Within DFT-LDA, LaAl2Si2 (P-3m1) is found to have a calculated band gap of 0.00 eV. PbMgP$_2$ (I$\bar{4}$2d) (ε_[001] = +2.4%, uniaxial) was studied in hybrid DFT (HSE06), where its calculated band gap equals 1.08 eV. Within vdW-DF2, α-Ta ([001], [110] shear strain component = +2.25%) is found to have a calculated band gap of 0.00 eV. Measurements on unstrained Ta (Im-3m) find a band gap of 0 eV (a metal, no gap). Within WC, Ruddlesden-Popper ZrBa$_2$O$_4$ (ε_[001] = +1%, uniaxial) is found to have a calculated band gap of 3.10 eV. Within DFT (r2SCAN), MgGe$_2$Sn$_2$O$_5$ (Cm) is found to have a calculated band gap of 1.80 eV. Zr2MnZn (P4/mmm) was studied in hybrid DFT (HSE06), where its calculated band gap equals 0.00 eV. C$_8$H$_{12}$N$_4$ (P$\bar{1}$) (+2.4% [001] uniaxial strain, lateral dimensions fixed) was studied in HSE06+D3, where its calculated band gap equals 4.84 eV. Li2CdSiS2Se2 (Pc) was studied in DFT (PBEsol), where its calculated band gap equals 1.94 eV.